{"compound": "platinum palladium germanide PtPd2Ge4", "space_group": "R-3m", "method": "HISS", "volume [Å³ per atom]": 17.2}
{"compound": "Y6C2N", "space_group": "C2/m", "system": "-1.5% isotropic strain within the (010) plane", "method": "r2SCAN meta-GGA", "volume [Å³ per atom]": 21.8}
{"compound": "purple plague (AuAl2)", "space_group": "Fm-3m", "method": "DFT-LDA", "volume [Å³ per atom]": 17.7, "lab value": "volume = 18.00 Å³/atom (diffraction)"}
{"compound": "yttrium lutetium tantalum oxide YLu2TaO7", "space_group": "Cmcm", "method": "DFT (PBEsol)", "volume [Å³ per atom]": 12.6}